Calculated properties

With r2SCAN, we obtain for Zn2SSe (I-42d) a calculated direct gap Eg,dir of 2.252 eV.
Calculations on CaMg2P2 (I4/mmm) with MACE-MPA-0 (machine-learned potential) (remark: without LO-TO splitting) yield a highest phonon wavenumber at q = 0 (without LO–TO splitting) of 338 1/cm.
Calculations on weberite-type Na2NiCrF7 (-1.5% biaxial strain in the (001) plane, other dimensions held) with PBEsol yield a maximum local spin moment of 2.834 Bohr magnetons, a total energy per atom referenced to zero strain of 3.944 meV atom⁻¹ and a mean biaxial stress (tension positive) of -2.745 GPa.
Calculations on Ga3Al5N7P (P3m1) with PET-MAD-S 1.6 (machine-learned potential) yield a volume per atom of 11.7 Å^3/atom.
With PBEsol, we obtain for Pd2PtC2 (C2) (-3% biaxial strain in the (010) plane) a mean density of states in a window of roughly ±0.2 eV centred on EF of 0.405 states/eV per atom, a total energy per atom referenced to zero strain of 13.65 meV atom⁻¹ and a mean biaxial stress (tension positive) of -6.429 GPa.
With SevenNet-l3i5 (machine-learned potential), we obtain for MgPb3S4 (R-3m) an E_form of -0.72 eV atom⁻¹.
With PBEsol, we obtain for SrCaTi4O10 (P1) (-3% biaxial strain in the (100) plane) (remark: doubtful) a direction-averaged hole mass mh (harmonic mean) of 1.169 m_e.
With GFN1-xTB (tight binding), we obtain for Pb3HgTe4 (P-1) (P-1 order) (remark: doubtful) a Debye temperature from elastic constants of 224.3 K.
Calculations on In3Ga2P4As (I-4m2) with HSE06 yield a calculated direct gap Eg,dir of 1.435 eV.
With PBEsol+DMFT, we obtain for delafossite PdCoO2 (+1.5% shear strain between [1-100] and [0001]) a largest long-lived d-shell local moment in the paramagnetic state of 0.123 Bohr magnetons, a highest instantaneous on-site magnetic moment of the d electrons of 1.039 Bohr magnetons and a m*/m_band of 1.230.
In experiments on InGaP2 (alloy, F-43m), the electron mass is 0.092 m_e (film, optically detected cyclotron resonance). Calculations on InGaP2 (P3m1) with GLLB-SC yield an average electron effective mass of 0.19 m_e.
Calculations on CaTiPb2O6 (P4mm) with GW (G₀W₀@PBE) yield a calculated bandgap of 1.41 eV.
Calculations on CoPt4Ni3 (I4/mmm) with PBEsol yield a mean density of states in a window of roughly ±0.2 eV centred on EF of 1.407 states/eV per atom, a DOS spin polarization near EF of -58.12 % and a maximum local spin moment of 1.899 Bohr magnetons.
With SevenNet-0 (machine-learned potential), we obtain for Ti3GeO (Pm-3m) (on the lattice of Ti3PbO) a bulk elastic modulus of 95 GPa.
With SevenNet-l3i5 (machine-learned potential), we obtain for Pb4CdS3Se2 (R3m) (-0.75% biaxial strain in the (11-20) plane) a total energy per atom referenced to zero strain of 0.629 meV atom⁻¹ and a mean biaxial stress (tension positive) of -0.509 GPa.
Calculations on KBiTi2O6 (R3) with PBEsol yield an E_form of -2.48 eV atom⁻¹.
Experiment gives unstrained InTaO4 (P2/c) a volume of 11.98 Å³/atom (diffraction). With CHGNet 0.3.0+D3(BJ) (machine-learned potential), we obtain for wolframite InTaO4 (P2/c) (+2% biaxial strain in the (010) plane) a volume per atom of 12.5 Å^3/atom.
With HSE06+D3(BJ), we obtain for AlSbSe4 (P2/m) (remark: doubtful: it includes the strain energy of another functional's geometry) an E_form of -0.43 eV atom⁻¹.
Calculations on LaTiNi2Ge2 (P-3m1) (+2% biaxial strain in the (0001) plane) with rVV10 yield a mean density of states in a window of roughly ±0.2 eV centred on EF of 0.713 states/eV per atom.
With r2SCAN, we obtain for CdGePBi (I212121) a volume per atom of 27.9 Å^3/atom.
With HSE06, we obtain for Cd3S2Te (Cc) a calculated bandgap of 1.67 eV.
With PBEsol, we obtain for CaMgPH (P63mc) a calculated density of 2.195 g/cc, an average nearest-neighbor distance of 2.191 angstrom, an a-axis lattice constant of 4.185 angstrom, a lattice parameter c of 9.611 angstrom and a d_avg (Mg site to first-shell neighbours) of 1.892 angstrom.
With PET-OMat-S (machine-learned potential), we obtain for ScAgCu4 (F-43m) an E_form of -0.20 eV atom⁻¹.
With PET-OMat-S (machine-learned potential), we obtain for Pt8GaGe2 (Immm) a bulk elastic modulus of 186 GPa.